DFT results

Ba2ZrPbO6 (P4/mmm) | rSCAN (remark: doubtful) | directional harmonic mean hole mass ⟨1/mh*⟩⁻¹: 0.587 m0
MgO (Fm-3m), ε_biax = +3% in the (001) plane | r2SCAN | electron effective mass: 0.35 m0
In2Ga2P3As (R3m), ε_biax = +1.5% in the (0001) plane | PBEsol | cell parameter a: 4.092 Å | lattice constant c: 39.49 Å | density: 4.670 g cm⁻³ | ⟨dNN⟩: 2.447 Å | shortest As–X distance (X in the first shell): 2.440 Å | maximum first-shell As–neighbour separation r_max: 2.569 Å
Cd3ZnSeTe3 (R3m) | PET-OMat-S (machine-learned potential) | lowest optical phonon frequency at Γ (imaginary shown as negative): 24.60 cm⁻¹
LaErPAs (R3m), ε_[0001] = +1%, uniaxial | PBE | cell parameter a: 4.187 Å | lattice constant c: 20.72 Å | density: 6.526 g cm⁻³ | ⟨dNN⟩: 2.928 Å | shortest P–X distance (X in the first shell): 2.893 Å | maximum first-shell P–neighbour separation r_max: 2.991 Å
half-Heusler HfNiSi | SevenNet-0 (machine-learned potential) | isotropic aggregate VP: 4.855 km s⁻¹ | transverse sound velocity vt of the polycrystalline aggregate: 2.236 km s⁻¹ | elastic Debye temperature θD: 295.8 K
fluorite-type NiSi2, +3.6% uniaxial deformation along [001], cell otherwise fixed | PBE | computed band-gap energy: 0.00 eV
MgSnSeTe (P4/mmm), +1.5% uniaxial strain along [110], other dimensions held | PET-OMat-S (machine-learned potential) | elastic strain energy: 1.969 meV/atom | uniaxial normal stress (compression negative): 1.500 GPa
TiSi3O8 (P3), keeping the GeSi3O8 lattice | TPSS | computed band-gap energy: 4.47 eV
Mo4S4SeTe3 (Cm), ε_biax = -1.6% in the (100) plane | SevenNet-l3i5+D3(BJ) (machine-learned potential) | atomic volume: 19.6 A^3/atom
CdI2-type PdTe2, at 1.5 GPa | SCAN | atomic volume: 23.4 A^3/atom; vs lab value: PdTe2 (P-3m1) at ambient pressure: volume 23.90 Å³/atom (113 K, diffraction)
MgHfFe2Pt2 (Imm2), +2% biaxial strain in the (001) plane | MACE-MPA-0 (machine-learned potential) | atomic volume: 16.0 A^3/atom
AlB5P6 (Amm2), at 1 GPa | PBE+D3(BJ) | mean density of states in a window of roughly ±0.4 eV centred on EF: 0.072 states/eV per atom
LaCr7O12 (C2/m) | r2SCAN | total magnetic moment per atom: 1.05 μ_B/atom
Co4HfZrSi4 (Cmmm), +4.5% shear deformation between [001] and [100] | PBE | mean density of states in a window of roughly ±0.2 eV centred on EF: 0.530 states/eV per atom
In3Ga (Cmmm), ε_biax = -4.5% in the (100) plane | SCAN | computed band-gap energy: 0.00 eV